Q: What does PBEsol give for Zr5CN4 (#166)?
A: The formation enthalpy is -1.78 eV per atom.

Task: estimate the WC result for Ag2PdH2 (#139).
Answer: average DOS within approximately ±0.2 eV of the Fermi level 0.181 states/eV per atom

Q: What does SevenNet-0+D3(BJ) (machine-learned potential) give for SnCdO2 (#8)?
A: The mean atomic volume is 18.5 Å³/atom.

Experimentally, unstrained LaCrGe3 (hexagonal, P63/mmc) has a saturation moment per atom of 0.25 μB.
Q: What does revPBE give for LaCrGe3 (#194) (-1% biaxial strain in the (0001) plane)?
A: The net spin moment is 0.25 μB/atom.

Q: What does revTPSS give for Ti2Fe4SnC (#123) (at 8 GPa) (remark: doubtful)?
A: The average DOS within approximately ±0.2 eV of the Fermi level is 0.143 states/eV per atom.

Task: estimate the PBE result for NiAl7 (#139) (+1.2% biaxial strain in the (001) plane).
Answer: computed band gap 0.00 eV

Experiment gives SiO2 (phase not stated) a band gap of 9.0 eV (indirect).
Q: What does revPBE+D3(BJ) give for SiO2 (#46)?
A: The computed band gap is 5.79 eV.

Q: What does PBEsol give for C2SiN4 (Imma)?
A: The average DOS within approximately ±0.4 eV of the Fermi level is 0.075 states/eV per atom.

Q: What does PBEsol+D3(BJ) give for GeSiBi2Cl2 (#25) (remark: doubtful: it includes the strain energy of another functional's geometry)?
A: The formation enthalpy is 0.03 eV per atom.

Task: estimate the LDA result for CdInAlO4 (#160).
Answer: electron band mass 0.23 m_0

Q: What does PET-OMat-S (machine-learned potential) give for Fe2CoNi (#123) (+3% shear strain between [001] and [100])?
A: The energy difference ΔE with respect to the unstrained lattice is 3.283 meV/atom and the shear stress τ is 3.057 GPa.

Q: What does WC give for TiTaAl2 (#47) (at 6 GPa)?
A: The average DOS within approximately ±0.2 eV of the Fermi level is 0.630 states/eV per atom and the mean carrier speed at the Fermi energy is 4.217 10⁵ m/s.

Q: What does PBE give for TiSnSe4 (Imma) (-2.25% biaxial strain in the (001) plane)?
A: The average DOS within approximately ±0.4 eV of the Fermi level is 0.333 states/eV per atom.

Q: What does PBEsol give for Y2ScInN4 (#160)?
A: The lattice parameter along the a axis is 3.352 Å, the c-axis lattice parameter is 32.23 Å, the ρ is 6.252 g/cm^3, the mean nearest-neighbor separation is 2.334 Å, the shortest In nearest-neighbour distance is 2.338 Å and the maximum distance from In to its first-shell neighbors is 2.367 Å.

Task: estimate the PBEsol result for CrB-type VB.
Answer: average DOS within approximately ±0.2 eV of the Fermi level 0.308 states/eV per atom and mean carrier speed at the Fermi energy 3.877 10⁵ m/s

Q: What does optB88-vdW give for Rb4RhAuC4 (#164)?
A: The electron band mass is 0.31 m_0.